Calculated properties

[vdW-DF-cx] CdI2-type NiTe2: lattice constant a = 3.844 Å, lattice constant c = 5.172 Å; vs experiment: a = 3.86, c = 5.3 Å (CdI2 type (C6))
[optB86b-vdW] α-ZrSi [Pnma]: lattice constant a = 6.998 Å, lattice constant b = 3.788 Å, lattice constant c = 5.307 Å; vs experiment: a = 6.968, b = 3.778, c = 5.291 Å (diffraction, on the paper's own axes)
[LDA] beta-K3AlF6: lattice constant a = 12.937 Å, lattice constant c = 8.390 Å
[r2SCAN0] pyrite-type PtSb2 [Pa-3]: lattice constant a = 6.440 Å; vs experiment: a = 6.428 Å
[LAK] Ba3MgTa2O9 [P-3m1]: lattice constant a = 5.822 Å, lattice constant c = 7.154 Å; vs experiment: a = 5.782, c = 7.067 Å (trigonal)
[SCAN] LaIr2 [Fd-3m]: lattice constant a = 7.647 Å; vs experiment: a = 7.686 Å (C15 Cu2Mg type)
[PBEsol] Cu6 Sn5 [C2/c]: lattice constant a = 10.916 Å, lattice constant b = 7.238 Å, lattice constant c = 9.781 Å, cell angle β = 98.63 degrees; vs experiment: a = 11.022, b = 7.282, c = 9.827 Å (on the paper's own axes)
[HSE06+D3] rock-salt LuN: lattice constant a = 4.709 Å; vs experiment: a = 4.766 Å (rock-salt)
[r²SCAN] jacobsite (MnFe2O4): lattice constant a = 8.459 Å; vs experiment: a = 8.5 Å (spinel, bulk)
[B3LYP] Bi2Mo3O12 [P21/c]: lattice constant a = 7.819 Å, lattice constant b = 11.812 Å, lattice constant c = 12.199 Å, cell angle β = 113.38 degrees
[vdW-DF-cx] In2Te3 [Imm2]: lattice constant a = 4.362 Å, lattice constant b = 13.089 Å, lattice constant c = 6.166 Å
[BEEF-vdW] β-FeSO4: lattice constant a = 8.826 Å, lattice constant b = 6.978 Å, lattice constant c = 4.889 Å; vs experiment: a = 8.704, b = 6.801, c = 4.787 Å (293 K, diffraction, on the paper's own axes)